Simulation summary

Formula	Symmetry	Case	Functional	Remark	Result	experiment
C3 Nb1 Ti2(10-10)	P-3m1	10.7-Å-thick slab	PBEsol	-	density of states within about 0.2 eV of the Fermi level 0.314 states/eV per atom	-
Cl1 H1 Sc1	R-3m	two-dimensional crystal, 1L nanosheet	vdW-DF-C09	-	density of states within about 0.2 eV of the Fermi level 0.207 states/eV per atom	-
Ge1 Ru2 Sn1	P4/mmm	-	optB88-vdW	-	density of states within about 0.2 eV of the Fermi level 0.268 states/eV per atom; mean Fermi velocity 5.682 10⁵ m/s	-
Al3 Ge2 Sc2(100)	C2/m	9.6-Å-thick slab	HSE06	-	density of states within about 0.2 eV of the Fermi level 0.458 states/eV per atom	-
Cu1 Ni1 Ta1(11-20)	P-6m2	6.2-Å-thick slab	WC	-	density of states within about 0.2 eV of the Fermi level 1.116 states/eV per atom	-
Co3 Pt1(100)	I4/mmm	3.6-Å-thick slab	HSEsol	doubtful: the cells may be in different spin or electronic states, so their differences needn't come from the stated change	density of states within about 0.2 eV of the Fermi level 0.270 states/eV per atom; spin polarisation near the Fermi level -32.80 %; largest spin moment on one atom 2.285 μB	-
Mg4 Nb1 Rh5(110)	P4/mmm	8.8-Å-thick slab	r²SCAN	-	density of states within about 0.2 eV of the Fermi level 0.562 states/eV per atom	-
Ba2Sr8Mg	C2/m	(110) surface, 6.1 Å film	r²SCAN	-	density of states within about 0.2 eV of the Fermi level 1.457 states/eV per atom	-
cobalt digermanide(100)	C2/m	14.4-Å-thick slab	LDA	-	density of states within about 0.2 eV of the Fermi level 0.503 states/eV per atom	-
As1 C1 Ti2(11-20)	R-3m	4.8-Å-thick slab	r2SCAN+SOC	-	density of states within about 0.2 eV of the Fermi level 0.499 states/eV per atom	-
Rh1 Sb2 Sr6	-	(10-10) slab, thickness ≈ 8 Å, indices referred to the ordered cell, Ca substituted for the outermost Sr	HSE06	-	density of states within about 0.2 eV of the Fermi level 0.433 states/eV per atom	-
Ca4 Mg1(001)	I4/m	10.0-Å-thick slab	PBEsol	-	density of states within about 0.2 eV of the Fermi level 1.254 states/eV per atom	-
Ga2 In1 Sn1(100)	P4/nmm	7.4-Å-thick slab	r²SCAN	doubtful	density of states within about 0.2 eV of the Fermi level 0.341 states/eV per atom	-
Cr1 Ni3 Pt1(010)	C2/m	3.6-Å-thick slab	HSE06	-	density of states within about 0.2 eV of the Fermi level 0.689 states/eV per atom	-
Al1 Cu1	P2₁/m	-	vdW-DF-C09	-	density of states within about 0.2 eV of the Fermi level 0.255 states/eV per atom; mean Fermi velocity 10.13 10⁵ m/s	-
NbW2Si6	I4/mmm	-	r²SCAN	-	density of states within about 0.2 eV of the Fermi level 0.202 states/eV per atom	-
Ca3 Cu1 Pd1(010)	P2₁/m	4.2-Å-thick slab	HSE06	-	density of states within about 0.2 eV of the Fermi level 0.548 states/eV per atom	-
Ti4SiC2Sb	P-6m2	-	PBEsol	-	density of states within about 0.2 eV of the Fermi level 0.490 states/eV per atom; shear modulus (Hill average) 103.0 GPa; Young's modulus (Hill average) 255.0 GPa; elastic constant C11 276.4 GPa; elastic constant C12 94.00 GPa; elastic constant C13 105.7 GPa	-
Al1 Sc2 Y1(110)	P4mm	9.4-Å-thick slab	LDA	-	density of states within about 0.2 eV of the Fermi level 1.298 states/eV per atom	-
ZrTiCu	-	(110) film, about 9 Å thick	HSE06	-	density of states within about 0.2 eV of the Fermi level 1.040 states/eV per atom	-
rock-salt neptunium monoselenide	-	-	LDA+SOC	-	density of states within about 0.2 eV of the Fermi level 3.074 states/eV per atom; largest spin moment on one atom 2.939 μB; largest orbital moment on one atom, in size 3.112 μB	ordered moment = 1.3 μB (for Np)
Ag6Al	I4/mmm	(001) surface, 13.5 Å film	LDA	-	density of states within about 0.2 eV of the Fermi level 0.232 states/eV per atom	-
MnP-type rhodium monoarsenide(100)	-	11.2-Å-thick slab	r²SCAN	-	density of states within about 0.2 eV of the Fermi level 0.608 states/eV per atom	-
Co3PdNi2	P4/mmm	(110) surface, 5.3 Å film	HISS	doubtful: the cells may be in different spin or electronic states, so their differences needn't come from the stated change	density of states within about 0.2 eV of the Fermi level 0.183 states/eV per atom; largest spin moment on one atom 2.557 μB	-
Al3 Rh1 Sn2 Y3(10-10)	P-62m	18.6-Å-thick slab	vdW-DF3-opt2	-	density of states within about 0.2 eV of the Fermi level 0.401 states/eV per atom	-
Hf3 Ir1 Ru2(101)	P4/mmm	9.2-Å-thick slab	r2SCAN+SOC	-	density of states within about 0.2 eV of the Fermi level 0.521 states/eV per atom	-
NiAs-type IrSn	P63/mmc	(010) surface, 10.3 Å film	HSE06	-	density of states within about 0.2 eV of the Fermi level 0.259 states/eV per atom	-
Ir6NiGa5	Immm	(001) surface, 6.4 Å film	PBEsol	-	density of states within about 0.2 eV of the Fermi level 0.700 states/eV per atom; largest spin moment on one atom 0.000 μB	-
La2Ni2Ga	C2/c	-	r²SCAN	-	density of states within about 0.2 eV of the Fermi level 0.671 states/eV per atom	-
Sr2MgPt2Sn3	Cm	(010) surface, 8.8 Å film	HSE06	-	density of states within about 0.2 eV of the Fermi level 0.341 states/eV per atom	-
Cu1 Ga1 Sr1 Zn2(100)	Imm2	8.5-Å-thick slab	HSE06	-	density of states within about 0.2 eV of the Fermi level 0.452 states/eV per atom	-
Fe4 Ga1 Ti3(110)	P4/mmm	6.2-Å-thick slab	PBEsol	-	density of states within about 0.2 eV of the Fermi level 1.067 states/eV per atom; spin polarisation near the Fermi level -58.60 %; largest spin moment on one atom 1.507 μB	-